Simulation summary

PBEsol gives InAlPSb [#25] (-2% uniaxial strain along [001]) a cell parameter a of 4.233 angstrom, a cell length b of 4.303 angstrom, a c lattice constant of 5.888 angstrom, a mass density of 4.561 g/cm³, an average nearest-neighbor distance of 2.518 angstrom and a minimum first-shell distance around P of 2.433 angstrom. TPSS predicts that Y₂ScInN₄ [#47] (+2.25% shear strain between [100] and [010]) has an electron effective mass m* of 0.20 m₀. PBE+D3(BJ) predicts that beta-NaFeO2-type MgSiN₂ has a volume of 10.7 Å³/atom. MACE-MPA-0 (machine-learned potential) predicts that ZnTe [F-43m] (-1.5% uniaxial strain along [110]) has a total energy per atom referenced to zero strain of 1.211 meV atom⁻¹ and a σ (uniaxial, tension positive) of -0.869 GPa. r²SCAN+rVV10 predicts that SnMoS4 [Cm] has a density of electronic states g(E) within roughly 0.2 eV on either side of the Fermi level of 0.291 states/eV per atom. When InTe (tetragonal TlSe-type, I4/mcm) is measured, the band gap is 0.4 eV (77 K, scanning tunnelling spectroscopy). PBE0 predicts that InTe [#12] (remark: doubtful: the step to a band edge, which was taken from another method's bands, may not hold here) has a calculated minimum direct energy gap of 1.209 eV. PET-OMat-S (machine-learned potential) gives Fe2PdPt [P3m1] an E_f of -0.03 eV/atom. LDA gives RuFeS₄ [#10] a bulk elastic modulus of 186 GPa. PBE gives NiHfO3 [R3c] (remark: doubtful: it includes the strain energy of another functional's geometry) an E_f of -2.27 eV/atom. PBE+U predicts that Rb2Fe3SnF12 [R-3m] has a cell parameter a of 7.486 angstrom and a c lattice constant of 19.70 angstrom. PBEsol gives Na₂SrSiS₄ [#113] a volume of 27.2 Å³/atom. MS2 predicts that B2Al2N3P [Pmm2] has an E_f of -0.67 eV/atom. PBEsol predicts that MoMn5Ir2 [Amm2] (-0.8% biaxial strain in the (010) plane) has a volume of 11.9 Å³/atom. PBE+D3(BJ) gives SiS2-type BeI₂ (-0.8% uniaxial strain along [001]) a d_max from I to its first coordination shell of 2.417 angstrom and a strain averaged over the two transverse directions of 0.171 %. PET-OMat-S (machine-learned potential) gives LiPbTiH6 [F-43m] a volume of 11.7 Å³/atom. LDA predicts that ordered In₀.₅Ga₀.₅Sb [#156] (-3.6% biaxial strain in the (10-10) plane) has a volume of 29.4 Å³/atom. PBEsol gives ordered Mg₀.₇₅Zn₀.₂₅O [#44] (+2% uniaxial strain along [100], other dimensions held) an electron effective mass m* of 0.29 m₀. rev-vdW-DF2 predicts that PdAu₃Sn [#156] has a density of electronic states g(E) within roughly 0.2 eV on either side of the Fermi level of 0.420 states/eV per atom. PET-OMat-S (machine-learned potential) gives LiCuO₂ [#156] (+1.8% shear strain between [11-20] and [0001]) a total energy per atom referenced to zero strain of 0.075 meV atom⁻¹ and a shear stress of 0.204 GPa. PBE predicts that Heusler Rh2CuSn [Fm-3m] (remark: without LO-TO splitting) has a highest optical phonon frequency at Γ of 200 cm⁻¹. PBEsol predicts that anti-Ruddlesden-Popper Ca₄P₂O has a single-crystal elastic constant C33 of 129.2 GPa, a single-crystal elastic constant C44 of 40.91 GPa, a Hill-averaged Poisson ratio of 0.215, a polycrystalline longitudinal sound velocity of 6.942 km s⁻¹, a polycrystalline shear wave velocity of 4.181 km s⁻¹ and a Debye temperature (elastic) of 497.2 K. LDA gives Mo₂Cr₂CN₃ [#187] (P-6m2 order with 15% unlike pairs) (remark: doubtful: it includes the strain energy of another functional's geometry) an E_f of -0.67 eV/atom. PBE predicts that ordered PbTe₀.₅S₀.₅ [#123] has an E_f of -0.45 eV/atom. LDA gives SrCo₂ [#227] a bulk elastic modulus of 89 GPa.